rev-vdW-DF2 run on InTlS2 (R-3m, No. 166) finished: volume per atom = 24.2 Å3/atom [lab value: volume = 23.39 Å³/atom (diffraction)]